| Compound | Space group | System | Functional | Result | observed |
|---|---|---|---|---|---|
| orthorhombic CuInGeS<sub>4</sub> | Imma | - | r2SCAN+rVV10 | V/N 19.2 Å^3/atom | - |
| monoclinic SrHfSiO<sub>5</sub> | C2/c | temperature: 1200 | PET-MAD corrected by r2SCAN | average linear CTE (300–1200 K, MD with a DFT-corrected MLIP) 6.5 ppm/°C; thermal expansion anisotropy (max − min over the cell axes) from 300 K to 1200 K in MD with a DFT-corrected potential 4.5 ppm/°C; magnitude of the mean linear thermal expansion coefficient from 300 to 1200 K 6.5 ppm/°C | - |
| Ca2FeNbO6 | P21/c | - | GGA-PBE | calculated E<sub>g</sub> 0.78 eV | - |
| monoclinic La<sub>4</sub>C<sub>2</sub>I<sub>5</sub> | C2/m | - | r2SCAN+rVV10 | mass per unit volume 5.64 g cm⁻³; cohesive energy per atom 4.99 eV atom⁻¹; density of states at the Fermi level 0.17 per eV per atom | - |
| tetragonal CuBe<sub>3</sub> | P-4m2 | - | GGA-PBE | shear modulus G 139 GPa; modulus of elasticity in tension 310 GPa | - |
| tetragonal VIr | - | - | GGA-PBE | V/N 13.9 Å^3/atom | volume 13.79 Å³/atom (diffraction) |
| monoclinic Y<sub>2</sub>CoTiO<sub>6</sub> | P2<sub>1</sub>/m | - | r2SCAN+U | mass per unit volume 5.54 g cm⁻³; energy above the convex hull of competing phases 9 meV/atom | - |
| orthorhombic Ca<sub>2</sub>Cr<sub>2</sub>O<sub>5</sub> | Ima2 | - | r2SCAN+U | calculated direct band gap 1.15 eV | - |
| AlCrO2(OH)2 | P3m1 | - | r2SCAN+rVV10 | mass per unit volume 3.69 g cm⁻³; cohesive energy per atom 5.18 eV atom⁻¹ | - |
| orthorhombic CaZrTiO<sub>5</sub> | Pmn2<sub>1</sub> | - | r²SCAN | V/N 13.2 Å^3/atom | - |
| cubic tungsten(III) fluoride | Pm-3m | - | PBE0 | net magnetic moment μ 0.00 Bohr magnetons per atom | - |
| cubic CrCoBe<sub>4</sub> | F-43m | - | r²SCAN | net magnetic moment μ 0.50 Bohr magnetons per atom | - |
| tetragonal TlTaF<sub>6</sub> | P4<sub>2</sub>/mcm | - | r²SCAN | mass per unit volume 5.63 g cm⁻³; energy above the convex hull of competing phases 10 meV/atom; cohesive energy per atom 5.11 eV atom⁻¹ | - |
| monoclinic BaCuBS<sub>3</sub> | C2/m | - | r²SCAN | V/N 22.9 Å^3/atom | - |
| monoclinic Co<sub>2</sub>TaWO<sub>8</sub> | P2 | - | r2SCAN+U | net magnetic moment μ 0.00 Bohr magnetons per atom | - |
| NaInPo2 | I-42d | - | r2SCAN+rVV10 | E<sub>f</sub> -0.50 eV atom⁻¹ | - |
| rhombohedral NaNiAsO<sub>4</sub> | R-3 | - | r2SCAN+U | V/N 13.4 Å^3/atom | - |
| trigonal Ba<sub>2</sub>MgH<sub>6</sub> | P-3m1 | - | HSE | calculated E<sub>g</sub> 3.89 eV | - |
| VO | C2/m | - | r²SCAN | V/N 10.2 Å^3/atom | VO (Fm-3m): volume 8.57 Å³/atom (diffraction) |
| monoclinic Hf<sub>2</sub>Sn<sub>3</sub>O<sub>10</sub> | C2/m | - | r²SCAN | V/N 12.2 Å^3/atom | - |
| AgBiP2Se6 | R3 | - | r2SCAN+rVV10 | mass per unit volume 5.52 g cm⁻³; energy above the convex hull of competing phases -17 meV/atom; cohesive energy per atom 3.14 eV atom⁻¹ | - |
| orthorhombic thallium monosulfide | Pnma | - | r²SCAN | E<sub>f</sub> -0.29 eV atom⁻¹ | TlS (I4/mcm): formation enthalpy -52.72 kJ/mol (298 K) |
| orthorhombic RaSrHf<sub>2</sub>O<sub>6</sub> | Imm2 | - | HSE | calculated E<sub>g</sub> 5.47 eV | - |
| monoclinic Rb<sub>2</sub>Ba<sub>2</sub>GaBi<sub>3</sub> | Pm | - | r²SCAN | V/N 43.9 Å^3/atom | - |
| tetragonal potassium tetrafluorocuprate(II) | I4/mmm | - | r2SCAN+rVV10 | mass per unit volume 3.45 g cm⁻³; energy above the convex hull of competing phases 14 meV/atom; cohesive energy per atom 3.94 eV atom⁻¹; density of states at the Fermi level 0.12 per eV per atom | density 3.29 g/cm³ |
| tetragonal ThTiPO | P4/nmm | - | r2SCAN+rVV10 | mass per unit volume 8.00 g cm⁻³; energy above the convex hull of competing phases 57 meV/atom; cohesive energy per atom 6.83 eV atom⁻¹; density of states at the Fermi level 0.25 per eV per atom | - |
| orthorhombic Cs<sub>2</sub>Zn<sub>3</sub>S<sub>4</sub> | Ibam | - | HSE | calculated direct band gap 4.09 eV | - |
| tetragonal Ti<sub>4</sub>Re<sub>2</sub>Cu | I4mm | - | r²SCAN | V/N 15.1 Å^3/atom | - |
| Be3Mn3S2O12 | Ia-3d | - | r2SCAN+U | maximum magnetic moment on an individual atom 4.23 μ_B; μ_0M_s 0.00 T; E(lowest non-FM order) − E(FM) -9 meV per magnetic atom | - |
| rhombohedral NaEuZn<sub>3</sub>O<sub>5</sub> | R3m | - | r²SCAN | E<sub>f</sub> -1.96 eV atom⁻¹ | - |
| tetragonal manganese tungsten oxide | I4<sub>1</sub>md | - | r2SCAN+U | calculated direct band gap 1.82 eV | - |
| orthorhombic KSr<sub>2</sub>Nb<sub>3</sub>O<sub>10</sub> | Amm2 | - | r²SCAN | mass per unit volume 4.85 g cm⁻³; cohesive energy per atom 6.27 eV atom⁻¹ | - |